Q: What does DFT (PBEsol) give for ScAlN2 [P4/nmm] (biaxially strained by +2.4% in the (001) plane)?
A: The cell volume per atom is 10.2 Å³ per atom.

When SrS (Fm-3m) is measured, the volume is 27.26 Å³/atom (diffraction).
Task: estimate the PET-OMAD-S (machine-learned potential) result for rock-salt SrS.
Answer: cell volume per atom 26.6 Å³ per atom